Simulation summary

According to HSE06 hybrid DFT, a neutral Cd-on-Hg antisite in Cd3HgTe4 (Pmm2) (32-atom cell, from the pure elements) has an E_form of -0.66 eV.
At the HSE06 hybrid DFT level, the (100) LaPdCuSn2 surface (P4/nmm, no. 129) (t_film = 4.5 Å) shows an electron work function of 4.19 eV.
At the DFT-LDA level, FeCo7Pd4 (P3m1) (remark: doubtful: it includes the strain energy of another functional's geometry) shows a heat of formation of 0.13 eV/atom.
At the r2SCAN+rVV10 level, HFeO2 (P1, no. 1) shows a max. atomic spin moment ms of 3.944 μB. In the lab, HFeO2 (Pnma) shows an ordered moment of 4.45 μB (powder, for Fe, neutron diffraction).
At the TASK level, a (110) film of InMnI3 (about 8 Å thick (on the ordered crystal's own axes), with Br for the outermost I) shows a total magnetic moment per atom of 1.00 μ_B/atom.
According to SG4, a neutral In vacancy in Zr4InSiC2 (P-6m2) (32-atom cell, from the pure elements) (remark: doubtful: it includes the strain energy of another functional's geometry) has an E_form of 2.98 eV.
According to optB88-vdW, a neutral selenium self-interstitial in Pt3TeS2Se3 (P3m1, no. 156) (36 atoms/cell) has a density of states within about 0.4 eV of the Fermi energy of 0.251 states/eV per atom.
At the BEEF-vdW level, Sr3Pd7Si2 (C2/m, no. 12) shows a density of states within about 0.4 eV of the Fermi energy of 0.398 states/eV per atom.
At the HSE06 hybrid DFT level, Rb4HfTe4 (I-42m, no. 121) shows an atomic volume of 46.7 Å³ per atom.
According to GGA-PBEsol, a neutral iridium antisite on the aluminum site in Ti2Fe2IrRhAl2 (P-4m2, no. 115) (32 atoms/cell) (remark: doubtful) has a total magnetization of the cell of 2 μB.
According to HSE06 hybrid DFT, germanium substituting for bismuth in CsLi2BiBr6 (R-3, no. 148) (site fraction 1/4) has a ΔE_sub of 1.57 eV.
According to GGA-PBEsol, the (001) CaZnP surface (C2/m, no. 12) (t_film = 18.8 Å) has an electron affinity of 2.18 eV.
At the r2SCAN meta-GGA level, Cu substituting for Pd (next to 4 In, 6 Pd and 4 Zn) in Pd3ZnIn2 (P4/mmm) (1 in 12) shows a lattice constant a of 3.162 Å, a lattice parameter c of 9.720 Å, a ⟨d⟩ from the doped site to its 14 NNs of 2.913 Å and a ΔV/V (per-atom volumes) of -0.479 %.
According to HSE12s, lithium substituting for silver in YbAg2Si2 (I4/mmm, no. 139) (site fraction 1/10) has a density of states within about 0.4 eV of the Fermi energy of 0.261 states/eV per atom.
At the GGA-PBEsol level, In substituting for Ga (site 1 of 2) in Ga4Al2P3As3 (P-4m2) (1 in 16) shows a ΔE_sub of 0.45 eV.
According to r2SCAN meta-GGA, a neutral manganese vacancy in Rb2NaMnH6 (P-3m1, no. 164) (60 atoms/cell) has an average outward displacement of the defect's nearest neighbors of 1.055 Å and a maximum host-atom displacement Δr_max of 1.077 Å.